## AlSb (space group F-43m)
PBE results
volume: 30 Å³ per atom
experiment: volume = 28.86 Å³/atom (diffraction)

## rhombohedral ordered Al$_{1.5}$In$_{0.5}$O$_3$ (space group R3, #146)
PBE results
shear modulus (Hill average): 108.9 GPa
Young's modulus (Hill average): 276.6 GPa
highest zone-centre vibration of the computed cell: 686.0 cm⁻¹
energy of mixing from In2O3 and Al2O3 in the R-3c structure: 56.04 meV/atom
Poisson's ratio (Hill average): 0.270
longitudinal speed of sound in a polycrystal: 8.332 km/s

## HfWN2 (space group P-6m2), Cr substituting for W, 1 in 9
PBEsol results
substitution energy: 0.4 eV

## Cs2ZrI6 (space group Fm-3m), (111) surface, 20.0 Å film
r2SCAN results
mean distance to the nearest neighbour: 3.148 Å
distance between the film's outermost nuclei: 17.04 Å
shortest distance between two atoms: 2.860 Å